In₂SnTi₅ [I4/mmm] was studied in PBEsol, where its N(E) within ~0.4 eV of EF equals 1.044 states/eV per atom.
Within HSE06, nitrogen incorporated on the oxygen sublattice (NO) (2-fold site) in α-O₃U [P3̄m1] (site fraction 1/27) is found to have a theoretical largest energy gap near the Fermi level of 1.181 eV, a theoretical occupied-unoccupied gap of 0.807 eV, a total magnetic moment per cell of 1 μB and a highest spin magnetic moment among all atomic sites of 0.603 μB. Experimentally, O3U (P-3m1) has a band gap of 2.26 eV (film, UV-vis spectroscopy).
Within r2SCAN+SOC, a neutral palladium-on-niobium antisite defect (PdNb) in Nb₂Pd₉Sb [P4/mmm] (cell size N_atoms = 24) is found to have a N(E) within ~0.4 eV of EF of 0.493 states/eV per atom.
A (100) slab of N₄NbZr₄ [I4/m] (14.1 Å thick) was studied in PBEsol, where its work function equals 2.62 eV.